First-principles data

| Compound | Space group | Method | Result | expt. |
|---|---|---|---|---|
| Cu2CaP2 | I4/mmm | r2SCAN+rVV10 | V/N 15.3 Å^3/atom | - |
| K2Ag2SnSe4 | P2/c | r²SCAN | V/N 28.3 Å^3/atom | volume 27.74 Å³/atom (diffraction) |
| ReLi5N4 | Pmmn | r2SCAN+rVV10 | shear modulus 50 GPa; E 124 GPa | - |
| YCr2Al20 | Fd-3m | r²SCAN | V/N 16.1 Å^3/atom | - |
| Mg4TeSe3 | R3m | r²SCAN | V/N 28.1 Å^3/atom | - |
| Ge2N3H | Cmc2_1 | HSE | HSE06 conduction-band complexity factor 1; HSE06 electron effective mass along the lightest direction 0.30 m_0; HSE06 electron effective mass along the heaviest direction 0.34 m_0; smallest HSE06 direct gap between the first and second conduction bands near the band edge 1.78 eV; assured Nv*K* for electrons (HSE06) 1; assured electron density-of-states effective mass (HSE06) 0.31 m_0 | - |
| Co5FeMn6 | Immm | r²SCAN | shear modulus 105 GPa; E 261 GPa | - |
| chromium(III) oxide chloride (CrOCl) | Pmmn | r2SCAN+rVV10 | bulk elastic modulus 50 GPa | bulk modulus 29 GPa (orthorhombic FeOCl-type layered ambient phase, single crystal, single-crystal x-ray diffraction in diamond anvil cell) |